Simulation summary

Task: estimate the AM05 result for Hf₂GaP (space group P6₃/mmc).
Answer: calculated band gap 0.00 eV

Task: estimate the AM05 result for Sc2InAlN4 (space group R3m) (+0.75% biaxial strain in the (0001) plane).
Answer: calculated band gap 0.89 eV

Task: estimate the HSE06+D3 result for HgAt₂ (space group P4₂/nmc).
Answer: calculated band gap 1.22 eV

Q: What does HSE06 give for K₂GeSeTe (space group P2₁/m)?
A: The calculated band gap is 1.35 eV.

Task: estimate the rMS-RPBEl result for ScMoN3 (space group Ama2) (+4.5% biaxial strain in the (100) plane, other dimensions held).
Answer: calculated band gap 0.98 eV

Task: estimate the HSE06 result for Sr₃Al₂SnGe (space group Imm2).
Answer: calculated band gap 0.00 eV

Task: estimate the HSE06 result for Zr2VIn3 (space group R-3m) (on the lattice of Zr2VAl3).
Answer: calculated band gap 0.00 eV

Q: What does HSE06 give for AgZn₃InTe₅ (space group P1)?
A: The calculated band gap is 1.69 eV.

Q: What does TPSS give for Mg₃BN₃ (space group P4/mmm)?
A: The calculated band gap is 0.19 eV.

Task: estimate the HSE06 result for MgHgPb₂As₃P (space group P1).
Answer: calculated band gap 0.00 eV

Task: estimate the HSE06 result for La₂SSe₂ (space group Immm).
Answer: calculated band gap 2.39 eV

Task: estimate the HSE06+D3(BJ) result for Hf₃Se₂ (space group I4/mmm) (+0.5% strain applied along the [110] axis).
Answer: calculated band gap 0.00 eV

Q: What does r2SCAN give for ZnCd₃SSe₂Te (space group Cm) (+3% strain applied along the [010] axis)?
A: The calculated band gap is 1.06 eV.

Task: estimate the HSE06 result for Rb₂CsIrCl₆ (space group I4/m).
Answer: calculated band gap 3.74 eV

Task: estimate the HSE06 result for CaVO3 (space group R3c) (on the lattice of CaNbO3).
Answer: calculated band gap 2.08 eV

Task: estimate the r2SCAN result for MgCdAl4O8 (space group F-43m).
Answer: calculated band gap 4.33 eV

Task: estimate the HSE06 result for SnTiO3 (space group P21/m).
Answer: calculated band gap 3.05 eV
Measurements on SnTiO3 (R-3) find a band gap of 1.82 eV (powder, diffuse reflectance).

Task: estimate the HSE06 result for Cs₂SbO₃F (space group I4mm).
Answer: calculated band gap 2.23 eV

Q: What does TASK give for AgCu₂AsTe₄ (space group I4̄2m)?
A: The calculated band gap is 0.00 eV.

Task: estimate the r2SCAN result for Hg₄SSe₃ (space group Cm) (at the lattice parameters of Cd₄SSe₃).
Answer: calculated band gap 0.00 eV

Q: What does HSEsol give for Cs₂SnPbSb₂ (space group Pm)?
A: The calculated band gap is 0.56 eV.

Task: estimate the HSE06 result for K2CdGeSe4 (space group I-4).
Answer: calculated band gap 2.56 eV

Task: estimate the OFR2 result for Mg₂HfO₄ (space group C2/m).
Answer: calculated band gap 3.94 eV

Q: What does PBEsol give for alpha-GeTe (external pressure of 2 GPa)?
A: The calculated band gap is 0.26 eV.
When GeTe (R3m) at ambient pressure is measured, the optical gap is 0.8 eV (crystalline, approximate absorption edge, probably Burstein-shifted above the true gap).

Task: estimate the HSE06 result for NbPtAl₂ (space group P4/mmm) (-0.75% strain applied along the [001] axis).
Answer: calculated band gap 0.00 eV

Task: estimate the HSE06 result for ScAlCO (space group R3̄m).
Answer: calculated band gap 1.20 eV

Q: What does DD-r²SCANH give for CaTlSbBr₂Cl₄ (space group C2) (+3% uniaxial deformation along [001], cell otherwise fixed)?
A: The calculated band gap is 4.79 eV.

Q: What does HSE06 give for Sr₅Ga (space group P4/mmm)?
A: The calculated band gap is 0.00 eV.

Q: What does HSE06 give for Rb2PdP2 (space group Cmcm) (remark: doubtful: the k-points may have missed a band edge, or a crossing of bands)?
A: The calculated band gap is 1.90 eV.

Task: estimate the PBEsol0 result for LaScIn2O6 (space group R-3) (+0.8% uniaxial strain along [11-20]).
Answer: calculated band gap 5.01 eV

Task: estimate the LDA result for LaNbO4 (space group I41/a) (+3% uniaxial strain along [001], other dimensions held).
Answer: calculated band gap 4.12 eV
In experiments on LaNbO4 (C2/c), the optical gap is 4.35 eV (from a fit that allows for excitons, at an unstated temperature, by diffuse reflectance, on a powder).

Q: What does HSE12+SOC give for Sb₂Se (space group P4/nmm)?
A: The calculated band gap is 0.00 eV.